With r2SCAN, we obtain for BaSnN2 [R-3m] a net magnetization of 0.00 μB per atom. With r2SCAN, we obtain for Mn2PN4 [Fd-3m] a formation energy from the elements of -0.52 eV per atom. With r2SCANh, we obtain for Na2FeO4 (sodium ferrate(VI)) [Cmcm] a net magnetization of 0.00 μB per atom. Calculations on P2Cl6O [P-1] with r2SCAN+D4 yield a calculated electronic band gap of 3.91 eV. Calculations on vacancy-ordered double perovskite cesium palladium(IV) bromide [Fm-3m] with HSE06 yield a HSE06 band gap of 1.50 eV. In experiments on it, the band gap is 1.58 eV (single crystal, diffuse reflectance). With HSE06, we obtain for Cs2CdBr4 (caesium tetrabromocadmate) [I4/mmm] a calculated electronic band gap of 3.52 eV. Calculations on IrCs2OCl5 [Cmcm] with r2SCAN+rVV10 yield a formation energy from the elements of -1.48 eV per atom. Calculations on HgMg2P2 [R-3m] with r2SCANh yield a volume per atom of 25.8 Å³ per atom. Calculations on BeCaO2 [P3_121] with DD-r2SCANH yield a calculated electronic band gap of 8.51 eV. With G0W0 with spin-orbit coupling, we obtain for AlBaBO4 [Pna2_1] a calculated electronic band gap of 7.20 eV. Calculations on Tl3SbS3 [R3m] with r2SCAN with spin-orbit coupling yield a r2SCAN+SOC band gap of 1.32 eV. In the lab, it shows a band gap of 1.8 eV. With r2SCAN+U, we obtain for CrWO3 [R32] a ρ_calc of 8.70 g/cc. With r2SCAN+rVV10, we obtain for HgCsP [P6_3/mmc] a bulk modulus K of 35 GPa. With r2SCAN, we obtain for RbMnBr3 (rubidium manganese tribromide) [P6_3/mmc] a formation energy from the elements of -1.57 eV per atom. With r2SCAN, we obtain for ScC6 [R-3m] a net magnetization of 0.00 μB per atom. With HSE06, we obtain for CaBaN2H2 [I4/mcm] a calculated direct band gap of 3.00 eV and a ρ_calc of 4.21 g/cc. Calculations on AlCd2Lu [Fm-3m] with r2SCAN yield a shear modulus of 18 GPa and a modulus of elasticity of 50 GPa. Calculations on Y2NI2F [Pccm] with vdW-DF3-opt2 yield a volume per atom of 23.9 Å³ per atom. With G0W0@r2SCAN, before the exciton, we obtain for Na3RhH4 [I4/mmm] a calculated QP gap Eg (G₀W₀, no e–h interaction) of 1.88 eV. Calculations on CuTb2Ge4O12 [P-1] with PBE (remark: 4f moments left out) yield a net magnetization of 0.00 μB per atom. Calculations on BaMoO4 (barium molybdate(VI)) [Pnma] (nonmagnetic calculation) with HSE06 yield a volume per atom of 17.5 Å³ per atom. Experiment gives BaMoO4 (I41/a) a volume of 16.67 Å³/atom (298 K, diffraction). Calculations on AuPt2Y [P4/mmm] with r2SCAN yield a net magnetization of 0.00 μB per atom. Calculations on InWTi2 [Fm-3m] with r2SCAN yield a net magnetization of 0.00 μB per atom. Calculations on CuTl3F6 [C2/m] with r2SCAN yield a volume per atom of 17.1 Å³ per atom.